| crystal | space group | system | method | remark | V/N [A^3/atom] | measured |
|---|---|---|---|---|---|---|
| ordered ScPdCuGa₀.₅Al₀.₂₅In₀.₂₅ | I4̄2m, #121 | - | PBEsol | - | 15.5 | - |
| AuCu₃Sn₆ | R3̄m, #166 | -3% [0001] uniaxial strain | HSE06 | - | 21.6 | - |
| As₃Fe₄PSe₄ | P1̄, #2 | P1̄-ordered, unlike-pair fraction 40% | HSE06 | - | 15.1 | - |
| AgAl₆Co | P6̄m2, #187 | - | MACE-MPA-0 (machine-learned potential) | - | 15.9 | - |
| orthorhombic In₂O₁₂W₃ | - | -1.5% (001) biaxial strain | HSE06 | - | 18.7 | unstrained In2O12W3 (Pbcn): volume = 18.38 Å³/atom (diffraction) |
| AsCd₂P₃PbSn | P1, #1 | - | r2SCAN | - | 27.0 | - |
| MnO₃Sr | R3̄c, #167 | - | PET-OMat-S (machine-learned potential) | not the ground state | 11.7 | MnO3Sr (P63/mmc): volume = 11.64 Å³/atom (diffraction) |
| FScSe | C2/m, #12 | - | vdW-DF-cx | - | 17.8 | - |
| Ag₂HfRh₄Si | P4/mmm, #123 | - | HSEsol+SOC | - | 14.5 | - |
| NbSe₈Sn₂Ti | P3m1, #156 | - | optB88-vdW | - | 25.3 | - |
| CsZn4Bi2As | P4/mmm | - | MS0 | - | 27.3 | - |
| LiO₂Sb | P4/nmm, #129 | - | HSE06+D3 | - | 13.0 | - |
| LiNbO₆Sc₂ | R3, #146 | - | HSE06 | - | 11.6 | - |
| Cs₄CuKO₂Se | P4/mmm, #123 | - | LAK | - | 35.5 | - |
| Cs2PdS2 | Cmc21 | -3.6% biaxial strain in the (100) plane | HSE06 | - | 28.5 | - |
| BiCaCu | Pnma, #62 | - | PET-OMat-S (machine-learned potential) | - | 24.3 | - |